Computed values

crystal  space group  system  functional  remark  result  measured
Cd2STe  P-4m2  +1.5% biaxial strain in the (001) plane  Stillinger-Weber (force field)  -  volume per atom 29.6 A^3/atom  -
zinc-blende InP  -  under 8 GPa pressure  PBE  -  volume per atom 23.8 A^3/atom  InP (F-43m) at ambient pressure: volume 25.27 Å³/atom (diffraction)
ZrNbCN  P3m1  -  PBE  -  computed band-gap energy 0.00 eV  -
Cu3Au-type ZrIr3  -  -  PBE  -  DOS near EF (about ±0.2 eV) 0.708 states/eV per atom; mean magnitude of the group velocity on the Fermi surface 5.002 10⁵ m/s; Hill-averaged shear modulus GH 153.8 GPa; polycrystalline Young's modulus (Hill) 387.9 GPa; C11 408.0 GPa; C12 202.2 GPa  -
cristobalite-type BPO4  I-4  +3% biaxial strain parallel to (100)  r2SCAN  doubtful  minimum first-shell distance around P 1.529 Å; longest P bond length in the first coordination shell 1.533 Å  -
fluorite-type ScH2  -  -  PBEsol  -  crystal density 2.952 g/cm^3; average nearest-neighbor distance 2.047 Å; cell parameter a 4.728 Å; mean Sc-site bond distance (CN = 8) 2.047 Å  density 2.851 g/cm³ (X-ray), a = 4.783 Å (diffraction)
ScInAlN3 (scandium indium aluminum nitride)  P3m1  in the unit cell of ScInGaN3  rSCAN  -  computed lowest direct bandgap 2.702 eV  -
Hf2TiC3 (hafnium titanium carbide)  P-3m1  -  PBEsol  without LO-TO splitting  highest-frequency Γ mode without LO–TO splitting 681 cm^-1  -
cubic CdF2  -  +1.6% biaxial strain parallel to (001), zero out-of-plane strain  AM05  -  energy difference ΔE with respect to the unstrained lattice 5.414 meV/atom; mean in-plane stress (negative in compression) 3.695 GPa  -
NbVCN  P3m1  -  r2SCAN  -  DOS near EF (about ±0.2 eV) 0.629 states/eV per atom; mean magnitude of the group velocity on the Fermi surface 2.890 10⁵ m/s  -
chalcopyrite Ga0.5Al0.5As  I-42d  -  LDA  -  volume per atom 22.3 A^3/atom  -
Hf-Au compound Hf2Au  I4/mmm  -  PBEsol  -  cell parameter a 3.206 Å; c-axis length 11.58 Å; crystal density 15.46 g/cm^3; average nearest-neighbor distance 2.942 Å; minimum first-shell distance around Hf 2.942 Å; longest Hf bond length in the first coordination shell 3.206 Å  a = 3.231, c = 11.606 Å (X-ray powder diffraction)
VP (vanadium phosphide)  P63/mmc  in the unit cell of TiP  r2SCAN  -  DOS near EF (about ±0.2 eV) 1.119 states/eV per atom  -
CdO (cadmium oxide)  Fm-3m  -  PBEsol  -  volume per atom 13.0 A^3/atom  volume 12.94 Å³/atom (diffraction)
3R-CuGaO2  -  +2% biaxial strain parallel to (0001), zero out-of-plane strain  GLLB-SC  -  computed lowest direct bandgap 2.772 eV  unstrained CuGaO2 (Pna21): band gap 1.47 eV (powder, diffuse reflectance absorption edge)
Sc2BC2  I4/mmm  -  PBEsol  -  cell parameter a 3.297 Å; c-axis length 10.60 Å; crystal density 3.594 g/cm^3; average nearest-neighbor distance 1.775 Å  a = 3.326, c = 10.674 Å (diffraction)
Sc-Ag-Mg compound ScAg2Mg  Fm-3m  -  PBEsol  without LO-TO splitting  highest-frequency Γ mode without LO–TO splitting 242 cm^-1  -
CdCl2 (cadmium chloride)  R-3m  +2.4% uniaxial deformation along [11-20]  PBE+D4  -  lowest zone-center optical phonon frequency (negative if imaginary) 124.2 cm^-1  -
Nb2W2CN  P4mm  -  r2SCAN  -  electron-phonon resistivity at 300 K 23.3 μΩ cm  -
cubic ZrN  -  -3% biaxial strain parallel to (001), zero out-of-plane strain  PBEsol  -  electron-phonon resistivity at 300 K 8.9 μΩ cm  unstrained ZrN (fcc, Fm-3m): resistivity 21 μΩ cm
PbFCl-type BaFI  -  -  PBE  -  effective mass of electrons 0.52 m₀  -
H-phase Ti2AlC  -  +3% biaxial strain parallel to (0001)  r2SCAN  -  volume per atom 14.5 A^3/atom  -
Zr2HfC3 (zirconium hafnium carbide)  P-3m1  in the unit cell of Zr2TiC3  PBEsol  doubtful  ab-plane unscreened plasma frequency 3.322 eV  -
epsilon-TiH2  -  under 2.5 GPa pressure  PBEsol  -  cell parameter a 3.164 Å; c-axis length 4.104 Å; crystal density 4.032 g/cm^3; average nearest-neighbor distance 1.886 Å; minimum first-shell distance around H 1.886 Å; longest H bond length in the first coordination shell 2.237 Å  TiH2 (tetragonal, I4/mmm) at ambient pressure: density 3.9 g/cm³; TiH2 (ε, face-centred tetragonal, I4/mmm) at ambient pressure: a = 4.44 Å (face-centred tetragonal cell, cathodically formed hydride layer)